Simulation summary

Compound  Symmetry  Case  Method  Remark  Result  experiment
ilmenite NiTiO3  -  -  PBEsol  -  largest atomic spin magnetic moment 1.517 μ_B; median optical excitation energy 3.971 eV  ordered moment = 2.2 μB (trigonal, for Ni, 4.2 K)
perovskite InCrO3  -  (100) facet, 10.7 Å thin film  HSE06  not the ground state  largest atomic spin magnetic moment 2.584 μ_B  -
ferropseudobrookite (FeTi2O5)  -  -  PBEsol+SOC  -  largest atomic spin magnetic moment 3.583 μ_B; maximum magnitude of the site-projected orbital moment 0.093 μ_B  -
ZnMoF6  R-3  (11-20) facet, 5.2 Å thin film  HSE12s  -  largest atomic spin magnetic moment 1.204 μ_B  -
NdAsO4  I4_1/a  (001) facet, 5.7 Å thin film  SCAN+rVV10  -  largest atomic spin magnetic moment 2.599 μ_B  -
CuMoO4-III  P-1  (100) surface, 4.6 Å film  r2SCAN  not the ground state; doubtful  largest atomic spin magnetic moment 0.353 μ_B  -
S4O15I2  P1  selenium at the iodine position (site 1 of 2), x_Se = 25%  rVV10  doubtful: two programs disagree under rVV10  largest atomic spin magnetic moment 0.259 μ_B  -
Cr2O3  Immm  (010) surface, 7.7 Å film  PBEsol+U  not the ground state  largest atomic spin magnetic moment 3.000 μ_B  -
Ta2Cr2O11  R-3m  hydrogen at the oxygen position (site 3 of 3), 1-in-22 replacement  vdW-DF-C09  doubtful: differences from other cells or methods may come from unequal k-meshes, smearings or other settings  largest atomic spin magnetic moment 0.857 μ_B  -
Ag4Cd8Tl4S15Cl  Cm  -  TM  doubtful  largest atomic spin magnetic moment 0.022 μ_B  -
ZrVO4  C2/m  -  LDA  -  largest atomic spin magnetic moment 1.050 μ_B  -
Mn2RuC6N6  P-31m  -  r2SCAN+rVV10  -  largest atomic spin magnetic moment 4.432 μ_B  -
Cr2TeO6  P42/mnm  (001) surface, 18.3 Å film  HSE06  -  largest atomic spin magnetic moment 2.609 μ_B  -
Li3SbNi2O6  C2/m  (010) facet, 8.9 Å thin film  LDA+U  -  largest atomic spin magnetic moment 1.689 μ_B  -
CrPS4  C2/m  -  rVV10  -  largest atomic spin magnetic moment 2.716 μ_B  ordered moment = 2.8 μB (for Cr, give or take 0.1, at 3 K, by neutron diffraction, on a powder)
BaOsFeO6  P312  (11-20) facet, 7.6 Å thin film  PBEsol  -  largest atomic spin magnetic moment 3.684 μ_B  -
AmOCl  P4/nmm  -  HSE06  -  largest atomic spin magnetic moment 5.972 μ_B  -
Cs2CoSiO4  Cmc21  -  r2SCAN  -  largest atomic spin magnetic moment 2.490 μ_B  -
MnFe3Co  Imm2  (010) facet, 5.2 Å thin film  HSE06  doubtful: the result may owe much to the strain of another method's geometry  largest atomic spin magnetic moment 3.979 μ_B  -
MnS2  P63mc  -  r2SCAN+rVV10  -  largest atomic spin magnetic moment 3.164 μ_B  MnS2 (Pa-3): ordered moment = 5 μB (for Mn, 4.2 K)
VTe2  R3m  -  HSE06+D3(BJ)  -  largest atomic spin magnetic moment 1.448 μ_B  -
SrSnO3  Imma  iridium at the strontium position, 1-in-8 replacement  HSE06  doubtful: the result may have an error that comes from the set-up or the analysis  largest atomic spin magnetic moment 2.245 μ_B  -
NaLiCuF6  P312  (11-20) surface, 5.0 Å film  r2SCAN+D3(BJ)-ATM  -  largest atomic spin magnetic moment 0.545 μ_B  -
LuCoH3  Cmcm  (100) facet, 3.5 Å thin film  r2SCAN  -  largest atomic spin magnetic moment 0.978 μ_B  -